First-principles data

PbSeO3 (P21/m) by PBE -> lattice constant a 4.599 Å, lattice constant b 5.673 Å, lattice constant c 6.794 Å, density 6.567 g/cm³, mean distance to the nearest neighbour 1.880 Å, β of the conventional cell 107.6 °; vs measured: a = 4.544, b = 5.514, c = 6.634 Å (single crystal, single-crystal X-ray diffraction, on the paper's own axes), density = 7.07 g/cm³ (molybdomenite, synthetic)
PtSnSe4 (#10) by PBE+D3(BJ) -> lattice constant a 5.345 Å, lattice constant b 3.820 Å, lattice constant c 6.583 Å, density 7.779 g/cm³, mean distance to the nearest neighbour 2.567 Å, β of the conventional cell 90.93 °
Hf3S5Te, point defect Bi_Te in a sheet, 1 in 4 by PBE -> lattice constant a 6.379 Å, height between the outermost atoms 3.575 Å, mean distance from the doped site to its 3 nearest neighbours 3.095 Å, change in area per atom -0.681 %
BiCoZr (#216) by PBE -> lattice constant a 6.223 Å, density 9.897 g/cm³, mean distance to the nearest neighbour 2.695 Å, mean distance from Bi to its 4 nearest neighbours 2.695 Å; vs measured: a = 6.174 Å (polycrystal, X-ray diffraction)
beta-Sn3N4, point defect Al_Sn, 1 in 12 by r²SCAN -> lattice constant a 8.804 Å, lattice constant c 3.402 Å, mean distance from the doped site to its 4 nearest neighbours 1.889 Å, change in volume per atom -2.167 %
Hf8C5 (R-3m), Ti substituting for Hf (3-fold site), 1 in 16 by r²SCAN -> lattice constant a 6.530 Å, lattice constant c 15.95 Å, mean distance from the doped site to its 3 nearest neighbours 2.164 Å, change in volume per atom -0.898 %
GeSi2N4 (#9), point defect In_Ge, 1 in 4 by PBE -> lattice constant a 6.619 Å, lattice constant b 9.526 Å, lattice constant c 5.769 Å, mean distance from the doped site to its 4 nearest neighbours 2.074 Å, change in volume per atom 3.445 %
CuAl7 (P2/m) by PBEsol -> lattice constant a 4.806 Å, lattice constant b 2.832 Å, lattice constant c 9.225 Å
Zr2TiN3 (I4/mmm), Bi substituting for Zr, 1 in 10 by PBE -> lattice constant a 3.220 Å, lattice constant c 13.62 Å, mean distance from the doped site to its 6 nearest neighbours 2.386 Å, change in volume per atom 2.899 %
WTeO6 (#148), substitutional vanadium on the Te site, under +1% of biaxial strain in the (0001) plane (on the ordered crystal's own axes), 1 in 4 by PBE -> lattice constant a 5.223 Å, lattice constant c 13.25 Å, mean distance from the doped site to its 6 nearest neighbours 1.898 Å, change in volume per atom 0.500 %
rock-salt AgCl, point defect Se_Cl, 1 in 16 by PBE -> lattice constant a 5.636 Å, mean distance from the doped site to its 6 nearest neighbours 2.649 Å, change in volume per atom 1.633 %
Re2Nb2TaSc (#44), point defect Zr_Nb, 8.33% Zr by PBE -> lattice constant a 5.300 Å, lattice constant b 5.485 Å, lattice constant c 7.525 Å, mean distance from the doped site to its 6 nearest neighbours 2.734 Å, change in volume per atom 0.562 %
Cs2Te3 (#9) by PBE -> lattice constant a 8.638 Å, lattice constant b 12.56 Å, lattice constant c 8.739 Å
1T-TaS2 (#164) by PBE+D3(BJ) -> lattice constant a 3.327 Å, lattice constant c 5.783 Å, density 7.342 g/cm³, mean distance to the nearest neighbour 2.466 Å, mean spacing of the layers 5.783 Å; vs measured: a = 3.35, c = 5.86 Å (α, CdI2 type), density = 7.16 g/cm³ (1s, x-ray)
Ni3Fe3Se8 (#2) by LDA -> lattice constant a 3.517 Å, lattice constant b 6.026 Å, lattice constant c 10.63 Å
NiCoGeSi (#4) by PBE -> lattice constant a 4.576 Å, lattice constant b 4.555 Å, lattice constant c 4.585 Å, density 7.588 g/cm³, mean distance to the nearest neighbour 2.369 Å, β of the conventional cell 90.51 °
MoNbCN (#186) by PBE -> lattice constant a 2.927 Å, lattice constant c 11.54 Å, density 8.334 g/cm³, mean distance to the nearest neighbour 2.193 Å, shortest distance between two atoms 2.159 Å
In3NPAs (Imm2) by PBEsol -> lattice constant a 4.010 Å, lattice constant b 4.014 Å, lattice constant c 16.74 Å, density 5.724 g/cm³, mean distance to the nearest neighbour 2.398 Å, shortest distance between two atoms 2.260 Å
AlAs (#119), under +1.5% of biaxial strain in the (001) plane by PBE -> lattice constant a 4.114 Å, lattice constant c 5.651 Å
Si3Ge (#44) by r²SCAN -> lattice constant a 3.868 Å, lattice constant b 12.78 Å, lattice constant c 6.698 Å
Ag2Sr (#74), point defect La_Sr, 25% La by r²SCAN -> lattice constant a 4.807 Å, lattice constant b 7.678 Å, lattice constant c 8.226 Å, mean distance from the doped site to its 16 nearest neighbours 3.552 Å, change in volume per atom -1.031 %
SnGe5 (#156) by PBE -> lattice constant a 4.184 Å, lattice constant c 10.27 Å, density 5.138 g/cm³, mean distance to the nearest neighbour 2.525 Å, shortest distance between two atoms other than H 2.491 Å
GaAlTe2, sheet, under -0.8% of biaxial strain in its plane by PBEsol -> lattice constant a 4.014 Å, height between the outermost atoms 5.091 Å
ZnTa2S4 (#164) by PBE+D3(BJ) -> lattice constant a 3.361 Å, lattice constant c 12.06 Å, density 7.818 g/cm³, mean distance to the nearest neighbour 2.474 Å, mean spacing of the layers 12.06 Å